{"compound": "rhombohedral lanthanum aluminate", "method": "DD-r2SCANH with spin-orbit coupling", "computed band gap [eV]": 6.24, "experimental value": "band gap 5.6 eV (perovskite)"}
{"compound": "SnPtI6", "space_group": "R3", "method": "PBE", "mass density [g/cm3]": 5.16, "decomposition energy (negative if stable) [meV per atom]": 19, "cohesive energy (E_coh) [eV/atom]": 2.35}
{"compound": "In5RhSm", "space_group": "P4/mmm", "method": "r2SCAN", "enthalpy of formation [eV/atom]": -0.57}
{"compound": "BeMnVO7", "space_group": "P21", "method": "PBE", "computed band gap [eV]": 1.00}
{"compound": "ReMnNdO6", "space_group": "P2_1", "method": "r2SCAN", "remark": "4f moments left out", "largest local moment [μB]": 3.89, "μ0M [T]": 0.00, "ferromagnetic stabilization energy relative to the lowest competing magnetic order [meV per magnetic atom]": -28}
{"compound": "HfBaSe3", "space_group": "Pnma", "method": "r2SCAN+D3", "mass density [g/cm3]": 6.65, "decomposition energy (negative if stable) [meV per atom]": -20}
{"compound": "tusionite (MnSnB2O6)", "method": "r2SCAN+U", "largest local moment [μB]": 4.33, "μ0M [T]": 0.00, "ferromagnetic stabilization energy relative to the lowest competing magnetic order [meV per magnetic atom]": -1.1, "experimental value": "saturation moment per atom 0.502 μB (powder, in a saturating field, 1.8 K, saturation magnetization in fields up to 14 T)"}
{"compound": "L12 InLa3(110) surface", "space_group": "Pm-3m", "method": "r2SCAN", "surface energy per unit area [J/m2]": 0.96}
{"compound": "Cs2Sn2S5", "space_group": "C2/c", "method": "HSE06", "computed band gap [eV]": 2.35}
{"compound": "FeCo2Sr3O8", "space_group": "Pmc2_1", "method": "r2SCAN+U", "enthalpy of formation [eV/atom]": -2.12}
{"compound": "AgCaBr3", "space_group": "R-3m", "method": "optB86b-vdW", "total magnetic moment per atom [Bohr magnetons per atom]": 0.00}
{"compound": "bismuth pentafluoride (BiF5)", "space_group": "C222_1", "method": "HSE06", "computed minimum direct band gap [eV]": 4.10}
{"compound": "BiLaF8", "space_group": "Cccm", "method": "r2SCAN", "computed band gap [eV]": 2.87}
{"compound": "Fe2Li5Si2O9", "space_group": "P-1", "method": "r2SCAN+U", "enthalpy of formation [eV/atom]": -2.37}
{"compound": "Fe2LaCaO6", "space_group": "P-1", "method": "r2SCAN", "atomic volume [Å^3/atom]": 11.5, "experimental value": "volume 12.11 Å³/atom (diffraction)"}
{"compound": "Mn2CrAs2", "space_group": "C2/m", "method": "r2SCAN", "atomic volume [Å^3/atom]": 18.3}
{"compound": "AuCu2LiF8", "space_group": "P-1", "method": "r2SCAN", "atomic volume [Å^3/atom]": 12.2}
{"compound": "Be2Rb2Si2O7", "space_group": "Pnn2", "method": "r2SCAN", "mass density [g/cm3]": 3.11, "decomposition energy (negative if stable) [meV per atom]": -1, "cohesive energy (E_coh) [eV/atom]": 5.76, "experimental value": "density 3.2 g/cm³ (single crystal)"}
{"compound": "BiCsCl6", "space_group": "R-3", "method": "HSE06", "computed minimum direct band gap [eV]": 2.07}
{"compound": "Mn5Zr5Si5H3", "space_group": "Pmmn", "system": "u: 5.4, double counting: fixed, kelvin: 600", "method": "PBEsol+DMFT at 600 K with U = 5.4 eV and a fixed double counting, paramagnetic", "energy gap from paramagnetic DMFT [eV]": 0.0, "largest screened local moment along one axis from paramagnetic DMFT [μB]": 2.0, "largest single-axis instantaneous local moment from dynamical mean-field theory [μB]": 2.66}
{"compound": "Zn6NdBa2", "space_group": "Imma", "method": "r2SCAN", "enthalpy of formation [eV/atom]": -0.26}
{"compound": "Be2OsC6N6", "space_group": "P-31m", "method": "r2SCAN", "total magnetic moment per atom [Bohr magnetons per atom]": 0.00}
{"compound": "ZrOCN2", "space_group": "Imm2", "method": "HSE06", "computed minimum direct band gap [eV]": 4.09}
{"compound": "NiCoLiSi", "space_group": "F-43m", "system": "spin-unpolarized", "method": "r2SCAN", "atomic volume [Å^3/atom]": 10.1}
{"compound": "Hf3CO4", "space_group": "R-3m", "method": "r2SCAN", "atomic volume [Å^3/atom]": 11.3}
{"compound": "CaB2Se4", "space_group": "Cccm", "method": "r2SCAN+rVV10", "total magnetic moment per atom [Bohr magnetons per atom]": 0.00}
{"compound": "BaPt3Se4", "space_group": "Pm-3n", "system": "no spin", "method": "r2SCAN", "incompressibility [GPa]": 96}
{"compound": "Al2BaGe2", "space_group": "I4/mmm", "method": "r2SCAN", "total magnetic moment per atom [Bohr magnetons per atom]": 0.00}
{"compound": "PtIr3Er2Si4", "space_group": "P-4m2", "method": "PBE", "shear modulus of elasticity [GPa]": 64.2, "modulus of elasticity [GPa]": 172}
{"compound": "BaYFeO4", "space_group": "Pnma", "method": "r2SCAN+U", "enthalpy of formation [eV/atom]": -2.96}
{"compound": "MnMgTe2", "space_group": "Imm2", "method": "r2SCAN+rVV10", "enthalpy of formation [eV/atom]": -0.76}
{"compound": "ordered CeSb0.5P0.5", "space_group": "R-3m", "method": "PBE", "mass density [g/cm3]": 6.38, "decomposition energy (negative if stable) [meV per atom]": 29, "cohesive energy (E_coh) [eV/atom]": 4.99, "D(EF) [per eV per atom]": 2.23}